DFT results

CaLaIn4 [Imm2], ε_[100] = -1%, uniaxial by PET-MAD-S 1.6 (machine-learned potential) (remark: without LO-TO splitting) → top zone-centre optical mode 165 cm-1
ZnAl2O4 spinel by SCAN0 → calculated E_gap 7.13 eV
AsSeCl [P3m1], at a pressure of 1 GPa by r2SCAN+D3(BJ) (remark: without LO-TO splitting) → top zone-centre optical mode 284 cm-1
Y3ScC2S2 [P3m1] by DFT (PBEsol) → bulk modulus 117 GPa
Cd3ZnSeTe3 [R3m] by DFT-LDA → electron band mass 0.05 m_0
ordered Cd0.2Hg0.6Zn0.2S [R3m], at a pressure of 1.5 GPa by PET-OMat-S (machine-learned potential) → V/N 24.7 A^3/atom
Be3Zn2S5 [R3m] by vdW-DF2 (remark: doubtful: it includes the strain energy of another functional's geometry) → heat of formation -1.09 eV atom⁻¹
AgCuAl4 [P4/mcc] by r2SCAN meta-GGA (remark: without LO-TO splitting) → top zone-centre optical mode 314 cm-1
Hf2MnVPt4 [Cmmm] by r2SCAN+rVV10 → net magnetic moment μ 0.83 μB/atom
IrGa2 [Immm] by DFT-LDA → heat of formation -0.37 eV atom⁻¹
Ti2TaRh3 [P4/mmm] by r2SCAN+SOC (remark: doubtful: it includes the strain energy of another functional's geometry) → heat of formation -0.70 eV atom⁻¹
ordered AgIn0.5Ga0.5O2 [P-3m1] by DFT (PBEsol) (remark: without LO-TO splitting) → top zone-centre optical mode 657 cm-1
CuAl4 [R-3m], on the lattice of AgAl4 by DFT (PBEsol) → mean density of states in a window of roughly ±0.2 eV centred on E_F 0.411 states/eV per atom, free-carrier plasma energy averaged over all directions 8.958 eV, in-plane Drude plasma frequency 9.260 eV, Drude plasma frequency for light polarized along c 8.322 eV, orientationally averaged ρλ figure of merit 7.388 10⁻¹⁶ Ω m², ρλ perpendicular to the c-axis 6.900 10⁻¹⁶ Ω m²
MgIr3 [Imm2] by MS-B86bl → heat of formation -0.21 eV atom⁻¹
In3P2As [C222] by HSE06 hybrid DFT → calculated direct gap E_g,dir 1.011 eV
Zr7Mo [P4/mmm] by DFT (PBEsol) → density 7.311 g/cm³, mean nearest-neighbour distance 2.961 Å, unit-cell parameter a 4.859 Å, c 7.067 Å, average distance from the Zr site to its first coordination shell 3.154 Å
RbSiH3 [P21/m] by r2SCAN meta-GGA → reciprocal of the direction-averaged inverse hole effective mass 1.079 m_0, G_Hill 7.50 GPa, VRH Young's modulus 18.62 GPa, ν_VRH 0.242, polycrystalline longitudinal sound velocity 3.221 km/s
GdPt5Al2 [I4/mmm] by DFT (PBEsol) (remark: without LO-TO splitting) → top zone-centre optical mode 351 cm-1
MgZnCdO3 [P1] by MACE-MPA-0 (machine-learned potential) → V/N 13.7 A^3/atom
Sn2Mo2CGe3 [Pmm2] by r2SCAN meta-GGA (remark: doubtful: it relaxed to a cell whose proportions differ from the given one's by over 8%) → V/N 20.9 A^3/atom
TiSn2Se6 [C2/m], (001) in-plane biaxial strain of -2% by SCAN → calculated E_gap 0.00 eV
BeO [P4_2/mnm], ε_[100] = +1.5%, uniaxial by MACE-MPA-0+D3(BJ) (machine-learned potential) → V/N 7.1 A^3/atom; vs expt.: unstrained BeO (P42/mnm): volume = 6.97 Å³/atom (diffraction)
SrAg [Pm-3m], on the lattice of SrMg by DFT (PBEsol) → bulk resistivity at room temperature 44.4 μΩ-cm
Pb2SnS3 [P-3m1] by DFT-LDA → heat of formation -0.58 eV atom⁻¹
SrCaSi [F-43m] by HSE06 hybrid DFT → calculated direct gap E_g,dir 0.915 eV, reciprocal of the direction-averaged inverse hole effective mass 0.594 m_0, G_Hill 22.17 GPa, VRH Young's modulus 54.78 GPa, second-order elastic constant C11 79.98 GPa, second-order elastic constant C12 11.79 GPa
LaInGe [C2/m] by HSE03 → mean density of states in a window of roughly ±0.2 eV centred on E_F 0.293 states/eV per atom
Li2InAlS4 [I-4] by r2SCAN meta-GGA → heat of formation -1.32 eV atom⁻¹
HfPt2Se3Te3 [P3m1] by r2SCAN+D3(BJ) → unit-cell parameter a 3.846 Å, c 17.24 Å, density 8.936 g/cm³, mean nearest-neighbour distance 2.661 Å
Ni5Al3 [Cmmm], +2% biaxial strain in the (100) plane, other dimensions held by PET-OMat-S (machine-learned potential) (remark: without LO-TO splitting) → top zone-centre optical mode 370 cm-1
Y2NiZn [P4/mmm] by DFT (PBEsol) (remark: doubtful) → mean Fermi speed 4.168 10⁵ m/s
InCu2Sn4 [R-3m], (11-20) in-plane biaxial strain of +1% by HSE12 → calculated E_gap 0.00 eV
Sr2AgZn [Amm2] by MACE-MPA-0 (machine-learned potential) → G_Hill 13.03 GPa, VRH Young's modulus 32.91 GPa, ν_VRH 0.263, polycrystalline longitudinal sound velocity 2.995 km/s, transverse acoustic velocity v_T in polycrystalline form 1.698 km/s, elastic Debye temperature θ_D 177.0 K